First-principles data

Compound & Symmetry & System & Theory & Remark & Result & expt. \\
\hline
CsAgPbF6 & P312 & - & PBEsol & doubtful & mean electronic relative permittivity 2.384; long-wavelength refractive index (mean over directions) 1.544 & - \\
Li$_{2}$SrBr$_{4}$ & C2/m, No. 12 & - & r²SCAN+D3(BJ)-ATM & - & mean electronic relative permittivity 2.763; long-wavelength refractive index (mean over directions) 1.662 & - \\
Sr$_{2}$Ca$_{4}$TeSe$_{5}$ & C2, No. 5 & - & r²SCAN & - & mean electronic relative permittivity 5.099; long-wavelength refractive index (mean over directions) 2.258 & - \\
Ba$_{2}$Mg$_{3}$O$_{5}$ & Immm, No. 71 & - & PBEsol & - & mean electronic relative permittivity 4.121; long-wavelength refractive index (mean over directions) 2.030 & - \\
BeZn$_{3}$S$_{2}$Te$_{2}$ & Amm2, No. 38 & - & EV93 & - & mean electronic relative permittivity 6.553; long-wavelength refractive index (mean over directions) 2.560 & - \\
NbRhGe & F-43m & - & PBEsol & doubtful & mean electronic relative permittivity 22.73; long-wavelength refractive index (mean over directions) 4.767 & - \\
K$_{3}$RbAu$_{2}$P$_{2}$ & Pm, No. 6 & - & r²SCAN & doubtful & mean electronic relative permittivity 6.034; long-wavelength refractive index (mean over directions) 2.456 & - \\
Cs$_{4}$AuCuAs$_{2}$ & C2/m, No. 12 & uniaxial strain ε = +0.75% along [100] & PBEsol & doubtful & mean electronic relative permittivity 7.568; long-wavelength refractive index (mean over directions) 2.751 & - \\
CaMg$_{2}$CdO$_{4}$ & Cmmm, No. 65 & (001) in-plane biaxial strain of -1.5% & PBEsol+D3(BJ) & - & mean electronic relative permittivity 4.044; long-wavelength refractive index (mean over directions) 2.011 & - \\
KLiGeF$_{6}$ & P312, No. 149 & - & AK13 & - & mean electronic relative permittivity 1.748; long-wavelength refractive index (mean over directions) 1.322; birefringence (extraordinary less ordinary index) -0.009 & - \\
CuAg$_{2}$C$_{3}$N$_{3}$S$_{3}$ & Cm, No. 8 & - & r²SCAN & - & mean electronic relative permittivity 3.741; long-wavelength refractive index (mean over directions) 1.934 & - \\
Mg$_{2}$In$_{2}$BrCl$_{5}$ & I4/mmm, No. 139 & - & GAM & - & mean electronic relative permittivity 3.714; long-wavelength refractive index (mean over directions) 1.927; birefringence (extraordinary less ordinary index) -0.045 & - \\
Sc2Se2Te & Immm & - & PBEsol & doubtful & mean electronic relative permittivity 12.47; long-wavelength refractive index (mean over directions) 3.532 & - \\
zinc-blende aluminum arsenide & F$\bar{4}$3m, No. 216 & - & r²SCAN & - & mean electronic relative permittivity 8.211; long-wavelength refractive index (mean over directions) 2.865; birefringence (extraordinary less ordinary index) 0.000 & electronic permittivity 8.16 (zincblende), refractive index 3.178 (zincblende, 298 K, at band-gap photon energy) \\
HgAlInSe4 & I-4 & - & PBEsol & doubtful & mean electronic relative permittivity 8.363; long-wavelength refractive index (mean over directions) 2.892 & - \\
double perovskite Ba$_{2}$ScSbO$_{6}$ & - & - & r²SCAN+D3(BJ) & - & mean electronic relative permittivity 4.196; long-wavelength refractive index (mean over directions) 2.048; birefringence (extraordinary less ordinary index) 0.000 & - \\
ScIn$_{2}$GaN$_{4}$ & C2/m, No. 12 & (010) in-plane biaxial strain of -1.5% & r²SCAN+D3(BJ) & - & mean electronic relative permittivity 8.446; long-wavelength refractive index (mean over directions) 2.906 & - \\
SrCaMgPSb & Cmc21 & - & PBEsol & doubtful & mean electronic relative permittivity 9.475; long-wavelength refractive index (mean over directions) 3.078 & - \\
Ruddlesden-Popper strontium orthotitanate & I4/mmm, No. 139 & shear strain of +3.6% between the [110] and [001] directions & LDA & - & mean electronic relative permittivity 5.039; long-wavelength refractive index (mean over directions) 2.245 & unstrained Sr2TiO4 (I4/mmm): electronic permittivity 4.5 (powder, infrared reflectivity fit) \\
Li$_{2}$SiSSe$_{2}$ & Cmc2$_{1}$, No. 36 & - & HLE16 & - & mean electronic relative permittivity 3.898; long-wavelength refractive index (mean over directions) 1.974 & - \\
NaBaAgSnTe$_{4}$ & I$\bar{4}$, No. 82 & - & PBEsol & doubtful & mean electronic relative permittivity 10.04; long-wavelength refractive index (mean over directions) 3.169 & - \\
SrCaAl2Si2O8F2 & C2 & - & SG4 & - & mean electronic relative permittivity 2.954; long-wavelength refractive index (mean over directions) 1.719 & - \\
In3Al2P5 & I-4m2 & - & PBEsol & doubtful & mean electronic relative permittivity 9.855; long-wavelength refractive index (mean over directions) 3.139 & - \\
Li$_{2}$Al$_{2}$Te$_{3}$Se & C2, No. 5 & - & PBEsol & - & mean electronic relative permittivity 6.087; long-wavelength refractive index (mean over directions) 2.467 & - \\
orthorhombic perovskite potassium niobate & - & - & LDA & - & mean electronic relative permittivity 5.385; long-wavelength refractive index (mean over directions) 2.321 & electronic permittivity 4.69, refractive index 2.3 \\
SbInO3 & R3c & - & PBEsol & - & mean electronic relative permittivity 5.013; long-wavelength refractive index (mean over directions) 2.239; birefringence (extraordinary less ordinary index) -0.101 & - \\
MgAlAsO & Pca2$_{1}$, No. 29 & - & r²SCAN+D3(BJ) & - & mean electronic relative permittivity 6.342; long-wavelength refractive index (mean over directions) 2.518 & - \\
HgMgS2 & P3m1 & - & PBEsol & doubtful & mean electronic relative permittivity 6.794; long-wavelength refractive index (mean over directions) 2.607 & - \\
ScCuO$_{2}$ & P$\bar{4}$2$_{1}$m, No. 113 & - & r²SCAN & doubtful & mean electronic relative permittivity 6.496; long-wavelength refractive index (mean over directions) 2.549 & - \\
ZnCd$_{2}$Se$_{3}$ & Cc, No. 9 & - & r²SCAN & doubtful & mean electronic relative permittivity 6.553; long-wavelength refractive index (mean over directions) 2.560 & - \\
Y$_{2}$TeSeF$_{2}$ & C2/m, No. 12 & - & EV93 & doubtful & mean electronic relative permittivity 6.214; long-wavelength refractive index (mean over directions) 2.493 & - \\
Rb$_{3}$BiSe$_{4}$ & I$\bar{4}$3m, No. 217 & - & PBEsol & doubtful & mean electronic relative permittivity 6.234; long-wavelength refractive index (mean over directions) 2.497 & - \\